First-principles data

Formula	Space group	Functional	V/N [Å³/atom]	experiment
O2SrZn	No. 62	r²SCAN+rVV10	13.6	volume 13.90 Å³/atom (diffraction)